DFT results

formula, symmetry, system, theory, remark, formation energy [eV/atom], experiment
Zr2TeSe, Amm2, -, DFT-r2SCAN, -, -1.17, -
BaSrZnBi2, Cmc21, -, DFT-r2SCAN, -, -0.89, -
cesium magnesium tribromide, P63/mmc, -, MACE-MPA-0 (machine-learned potential), -, -1.81, -
ScZrSe3, P-6c2, -, DFT-PBEsol, -, -1.53, -
ReTa2S5Se, Cm, "nanosheet, 1-layer", r2SCAN+rVV10, doubtful: it includes the strain energy of another functional's geometry, -1.02, -
CrMoRu6Al4 intermetallic, Amm2, -, DFT-PBEsol, -, -0.46, -
Y5ScRh3Pd3 intermetallic, Imm2, -, DFT-r2SCAN, -, -0.90, -
trigonal lutetium trihydride, -, -, DFT-PBEsol, -, -0.66, -
lithium copper tantalum selenide (LiCu2TaSe4), P-42m, -, DFT-r2SCAN, -, -0.80, -
BaPt2Cu2Au intermetallic, Cccm, -, DFT (LDA), -, -0.31, -
Ru4YAs6P6, R-3, -, DFT (LDA), doubtful: it includes the strain energy of another functional's geometry, -0.57, -
Rb5CuBi2, R-3m, -, DFT-PBEsol, -, -0.27, -
Sn8As6SeS, Immm, -, DFT-PBEsol, -, -0.17, -
AlGa5PNAs4, Cm, -, DFT-r2SCAN, -, -0.40, -
Bi2S2Te, R-3m, "nanosheet, 1-layer", r2SCAN+rVV10, -, -0.30, -
Hf2Zr3S7Se3, Cm, "sheet, 1 layer", rev-vdW-DF2, doubtful: it includes the strain energy of another functional's geometry, -1.57, -
CSnPb2, Pmn21, -, DFT-PBEsol, -, 0.83, -
Sn5GeSe12, C2, -, PET-OMat-S+D3(BJ) (machine-learned potential), -, -0.25, -
hafnium titanium niobium telluride (HfTiNbTe6), Cm, -, optB88-vdW, -, -0.74, -
Sc3HfCu2 intermetallic, P4/mmm, -, DFT-HSE06, doubtful: it includes the strain energy of another functional's geometry, -0.15, -
Zr3Sc6SO2, C2/m, -, r2SCAN+D3(BJ), -, -1.37, -
BaSbAsP, Cm, -, DFT-r2SCAN, -, -0.70, -
Mo2SSeTe2, C2/m, -, r2SCAN+D3(BJ), -, -0.55, -
calcium copper arsenide (CaCu2As2), P4/nmm, -, DFT-r2SCAN, -, -0.58, -
Sr2SeBr2, R-3m, -, PET-OMat-S+D3(BJ) (machine-learned potential), -, -2.28, -
Np2Rh2In intermetallic, P4/mbm, -, DFT-PBEsol, -, -0.10, -
cesium lead triiodide, Cmcm, -, TPSS, doubtful: it includes the strain energy of another functional's geometry, -1.14, CsPbI3 (Pnma): formation enthalpy -538.9 kJ/mol (solution calorimetry in DMSO)
indium gallium telluride (InGaTe3), Cmc21, -, SevenNet-l3i5+D3(BJ) (machine-learned potential), -, -0.25, -
BiMnSe3, P21/m, -, DFT-HSE06, doubtful: it includes the strain energy of another functional's geometry, -0.37, -
Fe6Co4PtNi intermetallic, P4mm, -, SevenNet-0 (machine-learned potential), doubtful: it relaxed to a cell whose proportions differ from the given one's by over 8%, -0.07, -
RbLi2AcBi2 intermetallic, P-3m1, -, DFT-PBEsol, -, -0.69, -
cadmium tin zinc telluride (CdSnZn2Te4), I-4, -, DFT-HSE06, -, -0.41, -